DFT results

| Compound | Symmetry | Case | Method | Remark | Result | experiment |
|---|---|---|---|---|---|---|
| rhombohedral GeZrCSn | R3m | - | DFT-r2SCAN | - | electronic density of states near the Fermi level (within about 0.2 eV) 0.355 states/eV per atom; ⟨vF⟩ 7.059 10⁵ m/s | - |
| rhombohedral Yb2RbTlS2Se2 | R3m | (0001)-plane biaxial strain: -3.6%, cell clamped out of plane | DFT-r2SCAN | doubtful | electronic density of states near the Fermi level (within about 0.2 eV) 1.420 states/eV per atom | - |
| tetragonal Fe6CoPt | P4/mmm | - | DFT-r2SCAN | - | electronic density of states near the Fermi level (within about 0.2 eV) 0.380 states/eV per atom; spin polarization around the Fermi energy -33.43 %; largest single-site spin moment (m_max) 3.146 Bohr magnetons | - |
| orthorhombic GaAlNP | Pmm2 | - | DFT-PBE | doubtful | electronic density of states near the Fermi level (within about 0.2 eV) 0.037 states/eV per atom | - |
| tetragonal ordered In0.5Ga0.5O | P4mm | - | rev-vdW-DF2 | - | electronic density of states near the Fermi level (within about 0.2 eV) 0.263 states/eV per atom; ⟨vF⟩ 3.080 10⁵ m/s | - |
| tetragonal LuAuSSe | I41md | - | r2SCAN+D3(BJ) | - | electronic density of states near the Fermi level (within about 0.2 eV) 0.195 states/eV per atom | - |
| hexagonal Cu2SnBi | P-6m2 | - | RPBE | - | electronic density of states near the Fermi level (within about 0.2 eV) 0.416 states/eV per atom | - |
| tetragonal CdIBr | P4/nmm | keeping the PbIBr lattice | PW91 | doubtful | electronic density of states near the Fermi level (within about 0.2 eV) 0.176 states/eV per atom | - |
| orthorhombic CuAl2 | Cmmm | - | DFT-PBEsol | - | electronic density of states near the Fermi level (within about 0.2 eV) 0.352 states/eV per atom | - |
| Mo | - | - | DFT (LDA) | - | electronic density of states near the Fermi level (within about 0.2 eV) 0.629 states/eV per atom; ⟨vF⟩ 8.084 10⁵ m/s; VRH shear modulus G 125.3 GPa; Hill Young's modulus EH 328.8 GPa; elastic stiffness constant C11 508.8 GPa; elastic stiffness constant C12 184.2 GPa | shear modulus = 122 GPa (298 K), Young's modulus = 332 GPa (nanoindentation), C11 = 441 GPa (cubic, single crystal, 298 K, adiabatic), C12 = 176 GPa (bcc, single crystal, 298 K) |
| trigonal ordered Sn0.25Si0.25Ge0.5 | P3m1 | (0001)-plane biaxial strain: +2%, cell clamped out of plane | DFT-PBE | - | electronic density of states near the Fermi level (within about 0.2 eV) 0.076 states/eV per atom; E_strained − E_unstrained 8.450 meV/atom; mean in-plane normal stress in the tension-positive convention 2.617 GPa | - |
| tetragonal CoAgAl2 | P4/mmm | keeping the CoCuAl2 lattice | DFT-PBEsol | - | electronic density of states near the Fermi level (within about 0.2 eV) 0.414 states/eV per atom; ⟨vF⟩ 5.498 10⁵ m/s; spin polarization around the Fermi energy -16.67 %; largest single-site spin moment (m_max) 0.416 Bohr magnetons | - |